Computed values

GGA-PBE run on Pt2Mo-type VNi2 (Immm, #71) finished: unit-cell parameter a = 2.532 Å, unit-cell parameter b = 3.565 Å, lattice parameter c = 7.613 Å, D_calc = 8.137 g cm⁻³, average nearest-neighbor distance ⟨dNN⟩ = 2.524 Å [experiment: a = 2.559, b = 3.549, c = 7.641 Å (diffraction, on the paper's own axes)]
GGA-PBEsol run on Co2Ni3Si10 (I4/mmm, #139) finished: unit-cell parameter a = 3.779 Å, lattice parameter c = 26.70 Å, D_calc = 5.006 g cm⁻³, average nearest-neighbor distance ⟨dNN⟩ = 2.292 Å, d_min(Co–first shell) = 2.273 Å, maximum distance from Co to its first-shell neighbors = 2.325 Å
r2SCAN+D3(BJ) run on ordered Zr0.5Ti0.5Cl4 (P2, #3) finished: unit-cell parameter a = 6.071 Å, unit-cell parameter b = 7.259 Å, lattice parameter c = 6.194 Å, D_calc = 2.710 g cm⁻³, average nearest-neighbor distance ⟨dNN⟩ = 2.323 Å, β (conventional cell) = 108.4 °
r²SCAN run on Ga3AlIn2N6 (P31m, #157) finished: unit-cell parameter a = 5.699 Å, lattice parameter c = 5.330 Å, D_calc = 6.090 g cm⁻³, average nearest-neighbor distance ⟨dNN⟩ = 1.949 Å, d_min(Ga–first shell) = 1.940 Å, maximum distance from Ga to its first-shell neighbors = 2.002 Å
GGA-PBEsol run on ordered PtS0.5Te0.5, 2D sheet finished: unit-cell parameter a = 3.739 Å, average nearest-neighbor distance ⟨dNN⟩ = 2.450 Å, out-of-plane distance between the outermost atoms = 3.873 Å, d_min(Te–first shell) = 2.577 Å, maximum distance from Te to its first-shell neighbors = 2.577 Å
GGA-PBEsol run on BaSrNb2O6 (P4/mmm), -2.25% biaxial strain in the (001) plane finished: unit-cell parameter a = 3.959 Å, lattice parameter c = 8.220 Å, D_calc = 6.531 g cm⁻³, average nearest-neighbor distance ⟨dNN⟩ = 2.159 Å, d_min(Nb–first shell) = 1.980 Å, maximum distance from Nb to its first-shell neighbors = 2.090 Å
GGA-PBE run on nickel disilicide (Fm-3m, #225) finished: unit-cell parameter a = 5.443 Å, D_calc = 4.731 g cm⁻³, average nearest-neighbor distance ⟨dNN⟩ = 2.357 Å, d_min(Ni–first shell) = 2.357 Å, maximum distance from Ni to its first-shell neighbors = 2.357 Å [experiment: a = 5.39 Å (fluorite), density = 4.859 g/cm³ (C1, X-ray)]
GGA-PBEsol run on BaCoOSe (Cmcm, #63) finished: unit-cell parameter a = 4.040 Å, unit-cell parameter b = 12.80 Å, lattice parameter c = 6.098 Å, D_calc = 6.134 g cm⁻³, average nearest-neighbor distance ⟨dNN⟩ = 2.267 Å
GGA-PBEsol run on TaMoIr3Co3 (Amm2, #38), under biaxial strain of +1.5% in the (010) plane finished: unit-cell parameter a = 4.325 Å, unit-cell parameter b = 5.316 Å, lattice parameter c = 9.290 Å, D_calc = 16.02 g cm⁻³, average nearest-neighbor distance ⟨dNN⟩ = 2.576 Å, d_min(Co–first shell) = 2.505 Å
GGA-PBEsol run on RhCo4Ni (P3m1, #156), uniaxial strain ∥ [1-100]: +0.75% finished: unit-cell parameter a = 2.529 Å, lattice parameter c = 12.10 Å, D_calc = 9.890 g cm⁻³, average nearest-neighbor distance ⟨dNN⟩ = 2.446 Å, d_min(Rh–first shell) = 2.510 Å, maximum distance from Rh to its first-shell neighbors = 2.593 Å
PBE+D3(BJ) run on MoReS3Se (P3m1, #156) finished: unit-cell parameter a = 3.135 Å, lattice parameter c = 12.35 Å, D_calc = 7.224 g cm⁻³, average nearest-neighbor distance ⟨dNN⟩ = 2.418 Å, d_min(Mo–first shell) = 2.397 Å, maximum distance from Mo to its first-shell neighbors = 2.399 Å
r²SCAN run on GeIn2Te4, 2D sheet finished: unit-cell parameter a = 4.253 Å, average nearest-neighbor distance ⟨dNN⟩ = 2.911 Å, out-of-plane distance between the outermost atoms = 10.37 Å, d_min(In–first shell) = 2.867 Å, maximum distance from In to its first-shell neighbors = 3.187 Å
GGA-PBE run on Y2Sc2AlIn3N8 (P2, #3) finished: unit-cell parameter a = 5.662 Å, unit-cell parameter b = 6.639 Å, lattice parameter c = 5.682 Å, D_calc = 6.166 g cm⁻³, average nearest-neighbor distance ⟨dNN⟩ = 2.231 Å, β (conventional cell) = 108.7 °
GGA-PBE run on GaAlNP (R3m, #160), under an applied pressure of 10 GPa finished: unit-cell parameter a = 3.436 Å, lattice parameter c = 17.21 Å, D_calc = 4.012 g cm⁻³, average nearest-neighbor distance ⟨dNN⟩ = 2.003 Å, d_min(Ga–first shell) = 2.062 Å, maximum distance from Ga to its first-shell neighbors = 2.291 Å
GGA-PBE run on In7P2As5 (R3m, #160) finished: unit-cell parameter a = 4.330 Å, lattice parameter c = 74.23 Å, D_calc = 5.126 g cm⁻³, average nearest-neighbor distance ⟨dNN⟩ = 2.636 Å
GGA-PBE run on NbNiB2 (Pnma, #62) finished: unit-cell parameter a = 6.047 Å, unit-cell parameter b = 3.134 Å, lattice parameter c = 8.211 Å